How well do first-principles methods describe K2CdSe2O6 (R-3m)?

Lattice constant a: calculated: DFT (PBE) 5.797 Å; DFT (r2SCAN) 5.71 Å; DFT (PBEsol) 5.701 Å; DFT (LDA) 5.622 Å | expt.: 5.697 Å (298 K, diffraction)
Lattice constant c: calculated: DFT (r2SCAN) 18.92 Å; DFT (PBEsol) 18.93 Å; DFT (PBE) 19.4 Å; DFT (LDA) 18.4 Å | expt.: 18.949 Å (298 K, diffraction)
Band gap: calculated: PBE+D3(BJ) 4.17 eV; mBJ 5.35 eV; revTPSS 3.98 eV; DFT (r2SCAN) 4.48 eV; PBE0@PBE 6.13 eV; PW91 3.79 eV; DFT (PBEsol) 3.79 eV; DFT (PBE) 3.53 eV; hybrid DFT (HSE06) 5.47 eV; HSE06@PBE 5.47 eV; DFT (LDA) 3.71 eV; revPBE 3.95 eV | expt.: 4.77 eV (powder, UV-vis diffuse reflectance)
Volume: calculated: MACE-MPA-0 (machine-learned potential) 17.16 Å³/atom; DFT (PBE) 17.11 Å³/atom; DFT (LDA) 15.26 Å³/atom; PET-OMat-S (machine-learned potential) 17.12 Å³/atom; revTPSS 16.56 Å³/atom; DFT (r2SCAN) 16.12 Å³/atom; hybrid DFT (HSE06) 16.42 Å³/atom; DFT (PBEsol) 16.14 Å³/atom; PET-MAD-S 1.6 (machine-learned potential) 16.05 Å³/atom | expt.: 16.14 Å³/atom (298 K, diffraction)